Simulation summary

NiPtHf2Ge2 (Cm) by PET-OMat-S (machine-learned potential) → V/N 18.2 A^3/atom
Al2In3NP4 (Cm) by hybrid DFT (HSE06) → V/N 21.0 A^3/atom
Mg4SiGe (P4/mmm) by revTPSS → V/N 21.4 A^3/atom
ordered InP0.5As0.5 (Pca2_1) by r2SCAN+rVV10 → V/N 24.4 A^3/atom
Zn3La2Ca (P4/mmm) by DFT (PBEsol) → V/N 24.7 A^3/atom
HfGe2BiO8 (I-4m2) by SevenNet-0 (machine-learned potential) → V/N 12.8 A^3/atom
CoAg3TiAl3 (P2) by MACE-MPA-0 (machine-learned potential) → V/N 15.6 A^3/atom
Pb3SnSe2Te2 (Fmm2) by r2SCAN+rVV10+SOC → V/N 31.6 A^3/atom
RhCr2N (R3m) by DFT (r2SCAN) → V/N 10.3 A^3/atom
TiMnO4 (P2/c) by DFT (r2SCAN) (remark: not the ground state) → V/N 9.6 A^3/atom
Al2CuAu7 (I4/mmm) by PET-OMAD-S (machine-learned potential) (remark: doubtful: it relaxed to a cell whose proportions differ from the given one's by over 8%) → V/N 17.1 A^3/atom
D1a Ni4W by hybrid DFT (HSE06) → V/N 11.3 A^3/atom [observed: volume = 11.67 Å³/atom (diffraction)]